Formula  Space group  System  Functional  Remark  Highest Γ-point phonon frequency [cm-1]  expt.
rhombohedral In₃Al₂P₂Sb₃  R3m  +3% equibiaxial strain in (0001), other strain components zero  SevenNet-0 (machine-learned potential)  without LO-TO splitting  402  -
CdO  Fm-3m  +1.6% biaxial strain in the (001) plane  DFT-PBEsol  without LO-TO splitting  305  unstrained CdO (rocksalt, Fm-3m): highest zone-centre phonon 262 cm⁻¹ (infrared measurements)
cubic RhAgCu₂  Fm3̄m  -  PET-MAD-S 1.6 (machine-learned potential)  without LO-TO splitting  209  -
SrCaAlGa  F-43m  -  DFT-HSE06  without LO-TO splitting  187  -